Calculated properties

Q: What does DFT (PBEsol) give for EuIrSn2 (space group Cmcm)?
A: The unit-cell parameter a is 4.352 angstrom, the lattice parameter b is 10.97 angstrom, the c is 7.476 angstrom, the crystallographic density D_x is 10.83 g/cc, the ⟨d_NN⟩ is 2.810 angstrom and the minimum interatomic distance is 2.727 angstrom.
In experiments on it, a = 4.348, b = 11.24, c = 7.512 Å (X-ray diffraction, on the paper's own axes).

Q: What does r2SCAN meta-GGA give for a Zn dopant on a Cu site in CuKTe (space group #194) (1 in 8)?
A: The unit-cell parameter a is 4.453 angstrom, the c is 10.18 angstrom, the doped-site bond distance d_avg, averaged over the 3 nearest neighbours is 2.643 angstrom and the ΔV/V (per-atom volumes) is 1.722 %.

Task: estimate the HSE06 hybrid DFT result for a Ge dopant on a Si site in Rb2SiS3 (space group #12) (1 in 6).
Answer: unit-cell parameter a 13.53 angstrom, lattice parameter b 6.934 angstrom, c 9.761 angstrom, doped-site bond distance d_avg, averaged over the 4 nearest neighbours 2.223 angstrom and ΔV/V (per-atom volumes) 0.660 %

Task: estimate the DFT (PBEsol) result for In4CuIr (space group #69).
Answer: unit-cell parameter a 9.271 angstrom, lattice parameter b 9.281 angstrom and c 10.96 angstrom

Q: What does r2SCAN meta-GGA give for Yb2SnGe2 (space group P4/mbm)?
A: The unit-cell parameter a is 7.349 angstrom and the c is 4.283 angstrom.
When it is measured, a = 7.403, c = 4.353 Å (single crystal, single-crystal XRD).

Task: estimate the r2SCAN meta-GGA result for an Al dopant on a Si site in PtMgSi (space group #62) (1 in 16).
Answer: unit-cell parameter a 6.534 angstrom, lattice parameter b 4.093 angstrom, c 7.205 angstrom, doped-site bond distance d_avg, averaged over the 4 nearest neighbours 2.517 angstrom and ΔV/V (per-atom volumes) 0.333 %

Task: estimate the HSE06 hybrid DFT result for SrCa4S5 (space group C2/m).
Answer: unit-cell parameter a 13.53 angstrom, lattice parameter b 4.077 angstrom, c 9.996 angstrom, crystallographic density D_x 2.825 g/cc, ⟨d_NN⟩ 2.846 angstrom and conventional unit cell angle β 119.5 degrees

Task: estimate the r2SCAN meta-GGA result for an In dopant on a Ti site (site 1 of 2) in Ti2NbSi3C6 (space group #156) (1 in 6).
Answer: unit-cell parameter a 3.211 angstrom, c 16.24 angstrom, doped-site bond distance d_avg, averaged over the 4 nearest neighbours 2.221 angstrom and ΔV/V (per-atom volumes) 1.310 %

Task: estimate the r2SCAN meta-GGA result for SrZn2In (space group R3m).
Answer: unit-cell parameter a 4.409 angstrom and c 17.88 angstrom

Q: What does r2SCAN meta-GGA give for NiRh5Ta2 (space group #55)?
A: The unit-cell parameter a is 5.410 angstrom, the lattice parameter b is 10.80 angstrom and the c is 3.852 angstrom.

Q: What does r2SCAN meta-GGA give for Bi substituting for Al in chalcopyrite CuAlSe2 (space group I-42d) (1 in 8)?
A: The unit-cell parameter a is 5.641 angstrom, the c is 11.23 angstrom, the doped-site bond distance d_avg, averaged over the 4 nearest neighbours is 2.781 angstrom and the ΔV/V (per-atom volumes) is 3.364 %.

Q: What does r2SCAN meta-GGA give for AgBa2O3 (space group #71)?
A: The unit-cell parameter a is 3.749 angstrom, the lattice parameter b is 4.306 angstrom and the c is 13.52 angstrom.

Q: What does r2SCAN meta-GGA give for a W dopant on a vanadium site in L12 Co3V (1 in 8)?
A: The unit-cell parameter a is 3.487 angstrom, the doped-site bond distance d_avg, averaged over the 12 nearest neighbours is 2.490 angstrom and the ΔV/V (per-atom volumes) is 0.966 %.

Task: estimate the DFT (PBEsol) result for AlGaNP (space group #31).
Answer: unit-cell parameter a 3.472 angstrom, lattice parameter b 6.169 angstrom and c 5.656 angstrom

Q: What does r2SCAN meta-GGA give for MnCa3N3 (space group #63)?
A: The unit-cell parameter a is 8.338 angstrom, the lattice parameter b is 10.19 angstrom and the c is 5.011 angstrom.

Task: estimate the r2SCAN meta-GGA result for a K dopant on a Nb site in cubic pyrochlore Nb2Ca2O7 (1 in 8).
Answer: unit-cell parameter a 10.54 angstrom, doped-site bond distance d_avg, averaged over the 6 nearest neighbours 2.556 angstrom and ΔV/V (per-atom volumes) 3.187 %